| crystal | symmetry | system | lab value | method | remark | result |
|---|---|---|---|---|---|---|
| ordered HgSe0.8Te0.2 | P3m1, #156 | uniaxial strain ∥ [0001]: -1.5%, transverse dimensions constant | - | BEEF-vdW | - | energy relative to the unstrained cell 1.466 meV/atom; uniaxial stress, positive in tension -0.939 GPa |
| Sn4Ir2Mn | R-3m, #166 | - | - | BEEF-vdW | not the ground state | density of states within about 0.2 eV of the Fermi level 0.443 states/eV per atom; spin polarisation near the Fermi level -17.14 %; largest spin moment on one atom 3.594 μB |
| Ba4YSbO8 | Cmmm | - | - | mBJ | - | calculated smallest direct gap 4.955 eV |
| Mo2Re2S3Te5 | P3m1 | - | - | rVV10 | - | lattice constant a 3.467 Å; lattice constant c 26.77 Å; density 7.740 g/cm³; mean distance to the nearest neighbour 2.626 Å |
| Al2RuTi | F-43m, #216 | +1.5% equibiaxial strain in (111) | - | vdW-DF-C09 | - | mean electron mass 0.40 m_e |
| CuAgWNb | Pmm2, #25 | - | - | MS-B86bl | - | density of states within about 0.2 eV of the Fermi level 0.682 states/eV per atom; mean Fermi velocity 4.288 10⁵ m/s |
| DyCuPb | F-43m | - | - | DFT-HSE06 | doubtful: the cells may be in different spin or electronic states, so their differences needn't come from the stated change | density of states within about 0.4 eV of the Fermi level 1.353 states/eV per atom; spin polarisation near the Fermi level -91.96 %; largest spin moment on one atom 4.969 μB |
| ULi6O6 | R-3m, #166 | +1% equibiaxial strain in (0001) | - | DFT-HSE06 | - | calculated smallest direct gap 4.066 eV |
| B2 ZnCu | - | - | a = 2.94 Å (β-brass, CsCl type, 298 K), density 8.32 g/cm³ (zhanghengite, calculated from X-ray cell) | DFT-PBEsol | - | lattice constant a 2.913 Å; density 8.659 g/cm³; mean distance to the nearest neighbour 2.523 Å; shortest distance from Cu to its first shell of neighbours 2.523 Å; longest distance from Cu to its first shell of neighbours 2.523 Å |
| Ti4K2O9 | C2/m, #12 | at 12 GPa | - | r2SCAN+D3(BJ) | - | volume 11.6 Å³/atom |
| Sn2GeZnSe4 | Pm | - | - | rVV10 | - | volume 27.4 Å³/atom |
| Co3Ta | I4/mmm, #139 | - | Co3Ta (Pm-3m): volume 12.36 Å³/atom (diffraction) | DFT-PBEsol | - | volume 11.7 Å³/atom |